At the GGA-PBE level, a substitutional aluminum impurity at the tin site (AlSn) in ordered Sn0.125Si0.875 in R3, rhombohedral (25% Al doping) shows a unit-cell parameter a of 9.705 Å, a lattice parameter c of 5.785 Å, an average of the 4 shortest interatomic distances from the doping site of 2.496 Å and a volume change per atom of -1.072 %. Experimentally, C (Fd-3m) has a band gap of 5.4 eV (diamond, 300 K). At the r2SCAN+D3(BJ)-ATM level, C in Fd-3m, cubic shows a calculated E_gap of 4.37 eV. According to r2SCAN+rVV10, a 2D sheet of BN in P-6m2, hexagonal (N = 3 layers) has a cleaving energy of 0.42 J m-2. At the LDA level, a neutral scandium-on-sodium antisite in ClNNaSc in No. 160 (pure-element reservoirs, 52-atom supercell) (remark: doubtful: it includes the strain energy of another functional's geometry) shows an E_form of 0.23 eV. At the GGA-PBEsol level, HfSi2N4 in Pm, monoclinic (remark: doubtful) shows a unit-cell parameter a of 7.819 Å. According to HSE06, neutral antisite antimony on the aluminum sublattice (SbAl) (next to 3 P and 1 Sb) in ordered AlP0.5Sb0.5 in R3m, rhombohedral (supercell size: 28 atoms) has a calculated largest Eg near the Fermi energy of 1.233 eV and a calculated electronic gap between occupied and empty levels of 1.233 eV. According to GGA-PBE, In2Te5 in I4/m, tetragonal (remark: doubtful) has an electron effective mass of 0.33 mₑ. At the GGA-PBEsol level, the (110) surface of CoAgAl2 in P4/mmm, tetragonal (8.1 Å thick film) shows a total magnetic moment per atom of 0.01 μ_B/atom. At the r2SCAN+rVV10 level, a neutral Cd interstitial in Cd7S5Se2 in R3m (42-atom cell) shows a calculated largest Eg near the Fermi energy of 0.645 eV and a calculated electronic gap between occupied and empty levels of 0.000 eV. Experimentally, As2O3 (P21/c) has a = 4.546, b = 13.001 Å (X-ray diffraction, on the paper's own axes) and a density of 4020 kg/m³ (monoclinic (claudetite II)). At the PBE+D3(BJ) level, claudetite (As2O3) in P21/c, monoclinic shows a unit-cell parameter a of 4.529 Å, a b of 12.80 Å, a lattice parameter c of 6.740 Å, a density of 4.204 g/cc, a mean nearest-neighbor separation of 1.820 Å and a lattice angle β of the conventional cell of 126.9 deg. At the PET-OMat-S (machine-learned potential) level, a neutral cadmium monovacancy (VCd) (site 2 of 2) in MgCd2ZnO4 in Pm, monoclinic (32-atom supercell, referenced to the pure elements) shows an E_form of 4.60 eV. At the GGA-PBEsol level, the (100) surface of ordered CdS0.5Se0.5 in P4/nmm, tetragonal (4.0 Å thick film) shows a surface energy per unit area of 0.45 J m-2.